With r2SCAN+U, we obtain for NaAgF<sub>2</sub> (P6<sub>3</sub>/mmc) an atomic volume of 15.0 Å³ per atom.
Calculations on NiSiSe (P2<sub>1</sub>3) with r2SCAN yield an atomic volume of 15.4 Å³ per atom.
Calculations on TiW<sub>4</sub> (R-3m) with PBE yield an atomic volume of 16.0 Å³ per atom.
With r2SCAN, we obtain for Ni<sub>3</sub>Pb<sub>2</sub>S<sub>2</sub> (R-3m) an atomic volume of 17.8 Å³ per atom. In experiments on it, the volume is 17.51 Å³/atom (diffraction).
Calculations on K<sub>2</sub>NaNiF<sub>6</sub> (I4/mmm) with r2SCAN+U yield an atomic volume of 13.6 Å³ per atom.
Calculations on InGeTe<sub>2</sub> (R-3m) with r2SCAN+rVV10 yield an atomic volume of 27.8 Å³ per atom.
Calculations on BaPdZnAs2 (I4/mmm) with PBE yield an atomic volume of 23.2 Å³ per atom.
With r2SCAN+rVV10, we obtain for Cs<sub>2</sub>HgCl<sub>4</sub> (Ama2) an atomic volume of 37.3 Å³ per atom. Measurements on Cs2HgCl4 (Pnma) find a volume of 35.38 Å³/atom (diffraction).
With r2SCAN+U+rVV10, we obtain for MnRuOBr<sub>4</sub> (P2/m) an atomic volume of 24.1 Å³ per atom.
Calculations on FeSi<sub>4</sub>P<sub>4</sub> (P1) with PBE yield an atomic volume of 16.1 Å³ per atom.
With PBE, we obtain for Mg<sub>2</sub>AlTaO<sub>6</sub> (R3) an atomic volume of 10.3 Å³ per atom.
Calculations on K<sub>3</sub>P<sub>7</sub> (P31m) with r2SCAN yield an atomic volume of 32.3 Å³ per atom.
With r2SCAN, we obtain for Cs<sub>2</sub>CeBr<sub>6</sub> (Fm-3m) an atomic volume of 39.0 Å³ per atom.
With r2SCAN, we obtain for NbNi<sub>2</sub>Si<sub>2</sub> (I4/mmm) an atomic volume of 12.8 Å³ per atom.
Calculations on Rb2AlF5 (P4/mmm) with PBE yield an atomic volume of 19.1 Å³ per atom.
With r2SCAN, we obtain for CsLuBr3 (P63/mmc) an atomic volume of 34.7 Å³ per atom.
Calculations on LiCuCoF<sub>6</sub> (Pc) with r2SCAN+U yield an atomic volume of 13.8 Å³ per atom.
Calculations on Ti<sub>3</sub>Ge (I-4) with r2SCAN yield an atomic volume of 16.7 Å³ per atom.
Calculations on Mg2Mn2AsBr5 (R-3m) with r2SCAN+U+rVV10 yield an atomic volume of 25.3 Å³ per atom.
Calculations on KTaSe<sub>3</sub> (P2<sub>1</sub>/c) with r2SCAN yield an atomic volume of 28.7 Å³ per atom.
Calculations on CoMn<sub>2</sub>O<sub>4</sub> (Imma) with r2SCAN+U+rVV10 yield an atomic volume of 10.7 Å³ per atom.
With HSE06+D3, we obtain for trigonal YOF an atomic volume of 12.8 Å³ per atom. Experimentally, YOF (R-3m) has a volume of 13.10 Å³/atom (diffraction).
With r2SCAN, we obtain for Sc<sub>2</sub>TiBeC<sub>4</sub> (Immm) an atomic volume of 10.4 Å³ per atom.
With PBE, we obtain for PrCuPtO<sub>4</sub> (C2/c) an atomic volume of 12.6 Å³ per atom.
Calculations on YbCuP (P-62m) with r2SCAN yield an atomic volume of 16.7 Å³ per atom.
With r2SCAN+rVV10, we obtain for CoCl<sub>3</sub> (C2/m) (non-spin-polarized) an atomic volume of 20.0 Å³ per atom.
Calculations on LaPdZn<sub>4</sub>Ga<sub>2</sub> (P4/mmm) with r2SCAN yield an atomic volume of 18.6 Å³ per atom.
With r2SCAN+rVV10, we obtain for LiTaOCl<sub>4</sub> (C2/c) an atomic volume of 20.7 Å³ per atom.
Calculations on CrCl (Cmcm) with r2SCAN+U+rVV10 yield an atomic volume of 20.7 Å³ per atom.
With PBEsol, we obtain for TcNi<sub>6</sub>Ga (P4/mmm) an atomic volume of 11.1 Å³ per atom.
Calculations on Li7AlSi (P3m1) with PBE yield an atomic volume of 15.8 Å³ per atom.
With r2SCAN, we obtain for BaSrMn<sub>3</sub>As<sub>4</sub> (Amm2) an atomic volume of 23.5 Å³ per atom.